Calculated properties

crystal & space group & system & functional & result & observed \\
\hline
Cl6 Pd1 Sc1 Tl1 & P312 & - & r²SCAN+rVV10 & electron effective mass 8.00 m_e & - \\
Al3 Cu1 Ru2 & Cmmm & Ru-99 Moessbauer spectrometry & r²SCAN & isomer shift at Ru nuclei with respect to a metallic Ru absorber -0.45 mm/s; Ru Mössbauer quadrupole coupling constant e²qQ 0.08 mm/s; V_zz(Ru) 1.07 ×10²¹ V/m²; Ru quadrupolar asymmetry parameter η_Q 0.57 & - \\
Ir4 Nb1 Zn3 & P4/mmm & - & r²SCAN & V_zz(Nb) -0.62 ×10²¹ V/m²; Nb quadrupolar asymmetry parameter η_Q 0.00; Nb quadrupolar coupling magnitude 4.83 MHz; highest nuclear quadrupole resonance frequency of niobium 0.806 MHz & - \\
ZrTaAl4 & F-43m & - & r²SCAN & volume-specific absorption cross-section σ_abs/V of a small sphere in H₂O (400–700 nm) 11 μm²/μm³; volume-specific absorption cross-section σ_abs/V of a small sphere in H₂O (700–1350 nm) 5.7 μm²/μm³ & - \\
Co1 S5 U2 & C2/c & - & r²SCAN & stiffness coefficient c46 5.9 GPa & - \\
Na2UW2O10 & P-1 & - & r²SCAN & convex hull distance ΔE_hull 0.0 meV atom⁻¹; cohesive energy of the solid 6.08 eV atom⁻¹; density ρ 6.60 g/cm3; formation enthalpy with spin-orbit coupling -2.615 eV atom⁻¹ & - \\
Ba2 Cl1 Cs1 S4 Sn1 & I4/mcm & - & r²SCAN+SOC & band gap E_g including spin-orbit coupling (r2SCAN) 2.73 eV & Ba2 Cl1 Cs1 S4 Sn1 (α, monoclinic): band gap = 2.6 eV \\
C12H9BrN2O & P-1 & - & r²SCAN+rVV10 & V_zz(O) -15.4 ×10²¹ V/m²; O quadrupolar asymmetry parameter η_Q 0.17; O quadrupolar coupling magnitude 9.56 MHz; highest nuclear quadrupole resonance frequency of oxygen 2.85 MHz; V_zz(Br) 72.2 ×10²¹ V/m²; Br quadrupolar asymmetry parameter η_Q 0.06 & - \\
Nb1 Ti6 Zn1 & P4/mmm & - & r²SCAN & plasma frequency 3.65 eV; √⟨v_F²⟩ 2.81 ×10⁵ m/s; λ × ρ_0 11.4 ×10⁻¹⁶ Ω m²; minimum unscreened plasma frequency 3.52 eV; maximum plasma frequency 3.89 eV; product of bulk resistivity and mean free path (ρ_0λ) along the optimal axis 9.92 ×10⁻¹⁶ Ω m² & - \\
Fe10OF19 & Amm2 & - & HSE06 & calculated electronic band gap 0.96 eV & - \\
Ni1 O6 Sr2 Te1 & Fm-3m & - & HSE06 & calculated minimum direct band gap 3.59 eV; calculated E_g (with SOC) 3.59 eV & Ni1 O6 Sr2 Te1 (C2/m): band gap = 3.71 eV (powder, 298 K, diffuse reflectance), optical gap = 3.71 eV (from a Tauc plot for direct transitions, at 298 K, by diffuse reflectance, on a powder) \\
As4 Hf3 Ni2 Pt2 & Pm & - & r²SCAN & avg. Bader charge (Hf) 1.75 e; avg. Bader charge (Ni) -0.21 e; avg. Bader charge (Pt) -0.94 e; avg. Bader charge (As) -0.74 e & - \\
Sc2Pd3Sn & P-3m1 & - & r²SCAN & shear modulus G 38.0 GPa; Young modulus 104 GPa; Poisson coefficient 0.37; density ρ 8.29 g/cm3; hydrostatic bulk modulus 130 GPa; universal anisotropy index A^U 1.5 & - \\
Ni3 O6 Te1 & P21/c & - & r²SCAN+U & m_h* along b 2.2 m_e; hole mass 17° off the bc-plane normal 3.5 m_e; m* of holes at 17° from the c-axis 11 m_e & - \\
Ag1 Fr2 I6 Sb1 & Fm-3m & - & r²SCAN+rVV10 & occupied I 5p band center relative to the valence band maximum -2.18 eV & - \\
Au1 Sr2 Zn1 & Amm2 & - & r²SCAN & formation energy -0.52 eV atom⁻¹ & - \\